DFT results

Bi2ZnTiO6 (space group Cm) by HSE06+D3 -> mean atomic volume 13 Å³ per atom
rhombohedral AlFeO3 (space group R3c, #161) by DFT (r2SCAN) -> maximum on-site magnetic moment 3.77 μB, saturation magnetisation μ_0M_s 0.00 T, magnetic energy difference ΔE = E_other − E_FM (lowest-energy other order) -213 meV per magnetic atom; vs observed: AlFeO3 (orthorhombic, Pna21): saturation moment per atom 0.08 μB (powder, approximate, spontaneous magnetization per Fe)
monoclinic Be3FeMn2 (space group Cm, #8) by DFT (r2SCAN) -> ΔE_f 0.0 eV/atom
hexagonal AlCdBa2Si2 (space group P-6m2, #187) by DFT (r2SCAN) -> magnetization M 0.0 μ_B/atom
LaAlH6 (space group R-3m) by r2SCAN+rVV10 -> mean atomic volume 10 Å³ per atom
T2-Al2MgC2 by diffusion Monte Carlo on cohesion (with LDA's fixed nodes) -> DMC cohesive energy 4.92 eV/atom
RbPtAuS2 (space group C2/m) by r2SCAN+rVV10 -> ΔE_f -0.7 eV/atom
tetragonal vanadium pentoxide (space group I4_1, #80) by DFT (PBE) -> mean atomic volume 25 Å³ per atom; vs observed: V2O5 (Pmmn): volume 12.65 Å³/atom (diffraction)
orthorhombic Ga2Sc (space group Imma, #74) by DFT (PBE) -> shear elastic modulus 46.4 GPa, Young's modulus E 117 GPa
orthorhombic Ru2YCaO6 (space group Amm2, #38) by DFT (r2SCAN) -> maximum on-site magnetic moment 0.81 μB, saturation magnetisation μ_0M_s 0.00 T, abs((N_↑ − N_↓)/(N_↑ + N_↓)) at E_F 0.0 %, magnetic energy difference ΔE = E_other − E_FM (lowest-energy other order) -40 meV per magnetic atom
rhombohedral MnCoF6 (space group R-3, #148) by r2SCAN+U -> ΔE_f -2.5 eV/atom
tetragonal bismuth oxychloride by DFT (r2SCAN) -> computed band gap E_g 3.0 eV; vs observed: band gap 3.21 eV (undoped)
huntite-type dysprosium aluminum borate by DFT (PBE) -> density 4.30 g/cm3, ΔE vs. competing phases 1 meV atom⁻¹
triclinic NbTaS2Cl6 (space group P-1, #2) by hybrid DFT (HSE06) -> computed band gap E_g 2.5 eV
monoclinic Ag3F8 (space group P2_1/c, #14) by DFT (r2SCAN) (remark: the magnetic order is undecided) -> maximum on-site magnetic moment 0.54 μB, magnetic energy difference ΔE = E_other − E_FM (lowest-energy other order) -1 meV per magnetic atom
KCrF2 (space group I4/mcm) by r2SCAN+U -> magnetization M 0.0 μ_B/atom
rock-salt LaP (space group Fm-3m) by r2SCAN+rVV10 -> density 5.09 g/cm3, ΔE vs. competing phases -237 meV atom⁻¹, cohesive energy E_c 5.71 eV/atom; vs observed: density 5.22 g/cm³, cohesive energy 1050 kJ/mol (heats of formation)
monoclinic NbCuN2 (space group C2/m, #12) by r2SCAN+rVV10 -> computed minimum direct energy gap 0.75 eV
tetragonal Ni4Zr3Sb2As2 (space group I-42m, #121) by DFT (r2SCAN) -> mean atomic volume 19 Å³ per atom
shandite (Pb2Ni3S2) by DFT (PBE) -> ΔE_f -0.3 eV/atom
CaYTi2O6 (space group P21) by r2SCAN+U -> density 4.67 g/cm3, ΔE vs. competing phases -4 meV atom⁻¹
fluorite-type Ga2Pt by DFT (PBE) -> ΔE_f -0.6 eV/atom
Cd4CoI10 (space group I-4) by r2SCAN+U -> mean atomic volume 63 Å³ per atom
nickel orthosilicate spinel by r2SCAN+U+rVV10 -> maximum on-site magnetic moment 1.70 μB, saturation magnetisation μ_0M_s 0.00 T, magnetic energy difference ΔE = E_other − E_FM (lowest-energy other order) -2 meV per magnetic atom; vs observed: Ni2SiO4 (Pnma): ordered moment 2.03 μB (for Ni, 2 K, neutron powder diffraction)
SrMgO2 (space group P63/mmc) by DFT (PBE) -> magnetization M 0.0 μ_B/atom
rhombohedral tungsten trifluoride (space group R-3c, #167) by r2SCAN+U -> maximum on-site magnetic moment 1.51 μB, saturation magnetisation μ_0M_s 0.00 T, magnetic energy difference ΔE = E_other − E_FM (lowest-energy other order) -13 meV per magnetic atom
LiNi3O4 (space group I4/mmm) by DFT (r2SCAN) -> density 5.97 g/cm3, ΔE vs. competing phases 33 meV atom⁻¹, cohesive energy E_c 4.69 eV/atom, total density of states (TDOS) at E_F 0.14 per eV per atom
trigonal SnHg3Se2F6 (space group P-3m1, #164) by r2SCAN+rVV10 -> magnetization M 0.0 μ_B/atom
AgRe2O8 (space group P-4m2) by DFT (r2SCAN) -> magnetization M 0.0 μ_B/atom
monoclinic SnTlF3 (space group Cm, #8) by r2SCAN+rVV10 -> K_0 22 GPa
monoclinic Sn2RuLa2 (space group C2/m, #12) by DFT (r2SCAN) -> maximum on-site magnetic moment 0.14 μB, saturation magnetisation μ_0M_s 0.04 T, abs((N_↑ − N_↓)/(N_↑ + N_↓)) at E_F 19 %, magnetic energy difference ΔE = E_other − E_FM (lowest-energy other order) 1 meV per magnetic atom
cubic GaNiCoZr (space group F-43m, #216) by DFT (r2SCAN) -> density 8.22 g/cm3, cohesive energy E_c 4.98 eV/atom, total density of states (TDOS) at E_F 0.176 per eV per atom